In the lab, CdGeP2 (I-42d) shows a size of the birefringence of 0.0551 (at 850 nm, optically positive, prism) and a refractive index of 3.15 (chalcopyrite, at 10600 nm). We ran r2SCAN with independent particles and HSE06's gap, at long wavelengths on chalcopyrite CdGeP2 (space group I-42d) and found that its static birefringence Δn (IPA) is 0.010 and its independent-particle refractive index in the long-wavelength limit is 3.17.
When SiS2 (space group P63mc) is calculated with r²SCAN, the r2SCAN electron-phonon coupling constant λ at a doping of 0.1 electrons per atom is 0.36, the Allen-Dynes logarithmic average frequency ωln for n-type doping of 0.1 carriers per atom, calculated with r2SCAN is 28.7 meV, the anisotropic Tc at a doping of 0.1 electrons per atom (r2SCAN) is 0.6 K and the r2SCAN superconducting Tc for n-type doping of 0.1 electrons/atom is 0.6 K.